Computed values

EAM (force field) gives Au2 Ni7 (space group P-31m) a shear modulus (Hill average) of 46.09 GPa, a Young's modulus (Hill average) of 124.7 GPa, an elastic constant C11 of 215.1 GPa, an elastic constant C12 of 111.5 GPa, an elastic constant C13 of 95.13 GPa and an elastic constant C33 of 238.1 GPa.
MACE-MPA-0 (machine-learned potential) predicts that As1 U1 (space group P6₃/mmc) has a bulk modulus of 68 GPa. Experiment gives As1 U1 (Fm-3m) a bulk modulus of 98 GPa (high-pressure X-ray diffraction).
BLYP+D3(BJ) predicts that Cd3 Hg2 Te5 (space group R3m) (-1% biaxial strain parallel to (11-20)) (remark: doubtful: the gap is so narrow that the bands may be crossed or inverted) has a calculated smallest direct gap of 0.060 eV.
r2SCAN+D3(BJ)-ATM predicts that Ba1 Ca1 O7 V2 (space group C2) has a hole mass (harmonic mean over directions) of 3.990 m_e.
r²SCAN predicts that Hf2 In1 V1 (space group P4/mmm) (+1% biaxial strain parallel to (001)) has a volume of 19.7 Å³ per atom.
HSE predicts that Li2O (space group P42/mnm) (remark: doubtful: it includes the strain energy of another functional's geometry) has a formation energy of -1.86 eV per atom. Experiment gives Li2O (Fm-3m) a formation enthalpy of -145 kcal/mol.
GGA-PBEsol predicts that Ag7Cu3 (space group C2/m) (remark: without LO-TO splitting) has a highest zone-center phonon frequency of 224 cm⁻¹.
PET-OMat-S (machine-learned potential) gives Ca1 Sc2 Te4 (space group I422) (remark: doubtful: the cell is unstable against strain in DFT) an elastic constant C11 of 15.47 GPa, an elastic constant C12 of 28.49 GPa, an elastic constant C13 of 12.21 GPa, an elastic constant C33 of 75.23 GPa and an elastic constant C44 of -9.75 GPa.
evGW0@r2SCAN gives C4 Hf1 Si3 (space group P-43m) (Imm2 ordering, 50% unlike pairs) a median energy of the optical transitions of 6.123 eV.
HSE predicts that Ca4 S1 Sb2 (space group I-42d) (+1% biaxial strain parallel to (001)) has a lattice constant a of 9.246 Å, a lattice constant c of 9.479 Å, a density of 3.573 g/cm³, a mean distance to the nearest neighbour of 3.001 Å, a shortest distance from S to its first shell of neighbours of 2.969 Å and a longest distance from S to its first shell of neighbours of 2.969 Å.
PET-OMat-S (machine-learned potential) predicts that Ni1 Pd1 Si1 Y2 (space group Imm2) (remark: without LO-TO splitting) has a highest zone-center phonon frequency of 324 cm⁻¹.
GGA-PBEsol gives Co3 Fe2 Ge1 (space group P-3m1) a net magnetic moment of 1.61 μB per atom.
HSE12s gives Co1 Fe3 Ni7 Pt1 (space group Pmmm) (-0.5% biaxial strain parallel to (001)) a calculated band gap of 0.00 eV.
HSE06+D3(BJ) predicts that Ti2SnSSe5 (space group P3m1) has a calculated band gap of 0.40 eV.
r²SCAN predicts that Ti6Co5Ni (space group Immm) has a volume of 13.4 Å³ per atom.
r²SCAN predicts that Tl2TaSBr5 (space group I4mm) has a formation energy of -1.14 eV per atom.
v2-sregTM predicts that In1 Ni1 Zr4 (space group P4/mcc) (at p = 6 GPa) (remark: doubtful) has a refractive index at 589 nm of 2.527.
r2SCAN+rVV10 gives Ge2Te3 (space group P-31m) a lattice constant a of 6.944 Å, a lattice constant c of 7.074 Å, a density of 5.936 g/cm³, a mean distance to the nearest neighbour of 2.617 Å, a shortest distance from Ge to its first shell of neighbours of 2.413 Å and a longest distance from Ge to its first shell of neighbours of 2.933 Å.
HSE predicts that HfZrPt12In2 (space group I4/mmm) (+1.5% biaxial strain in the (110) plane) has a calculated band gap of 0.00 eV.
r²SCAN gives Mg4 Nb2 O9 (space group P3) a hole mass (harmonic mean over directions) of 1.546 m_e and an energy relative to the P-3c1 order of 104.6 meV/atom.
r²SCAN predicts that Ca1 Ge4 Mg2 Sr1 Zn2 (space group C222) (+2% uniaxial strain parallel to [001]) has a density of states within about 0.2 eV of the Fermi level of 0.234 states/eV per atom, an energy relative to the unstrained cell of 1.616 meV/atom and a uniaxial stress, positive in tension of 1.308 GPa.
B3PW91 predicts that InN (space group P42/mnm) (-0.5% biaxial strain in the (001) plane) has a calculated band gap of 1.13 eV. In experiments on InN (phase not stated), the band gap is 0.7 eV (298 K, low doping, approximate).
HSE predicts that zinc blende BeSe has a calculated smallest direct gap of 5.478 eV and a hole mass (harmonic mean over directions) of 0.351 m_e. Measurements on it find a smallest direct gap of 5.5 eV (zincblende, direct gap at zone centre).
LDA gives F6 Pt1 Tl2 (space group P-3m1) a formation energy of -1.79 eV per atom.